DFT results

HfSiSe (space group P4/nmm, No. 129) by GGA-PBEsol -> Voigt–Reuss–Hill shear modulus 86.21 GPa, Young's modulus (Voigt–Reuss–Hill average) 210.7 GPa, elastic stiffness constant C11 240.5 GPa, elastic stiffness constant C12 78.72 GPa, elastic stiffness constant C13 87.76 GPa, elastic stiffness constant C33 163.2 GPa
K2Te (space group Fm-3m) by GGA-PBEsol -> Voigt–Reuss–Hill shear modulus 6.97 GPa, Young's modulus (Voigt–Reuss–Hill average) 18.00 GPa, elastic stiffness constant C11 24.19 GPa, elastic stiffness constant C12 9.49 GPa, elastic stiffness constant C44 6.73 GPa
fcc Ir (space group Fm-3m), at 8 GPa by PET-OMAD-S (machine-learned potential) -> Voigt–Reuss–Hill shear modulus 278.1 GPa, Young's modulus (Voigt–Reuss–Hill average) 683.4 GPa, elastic stiffness constant C11 726.7 GPa, elastic stiffness constant C12 265.8 GPa, elastic stiffness constant C44 315.4 GPa, ν_H 0.228 [observed: Ir (Fm-3m) at ambient pressure: shear modulus 209 GPa (polycrystal, 298 K), C11 580 GPa (single crystal, 300 K), C12 242 GPa (single crystal, 300 K), C44 256 GPa (single crystal, 300 K), Poisson's ratio 0.26; Ir (fcc, Fm-3m) at ambient pressure: Young's modulus 524 GPa]
CuAu-ordered Ga0.5In0.5Sb by GGA-PBEsol -> Voigt–Reuss–Hill shear modulus 23.25 GPa, Young's modulus (Voigt–Reuss–Hill average) 59.78 GPa, elastic stiffness constant C11 79.34 GPa, elastic stiffness constant C12 24.27 GPa, elastic stiffness constant C13 35.67 GPa, elastic stiffness constant C33 68.67 GPa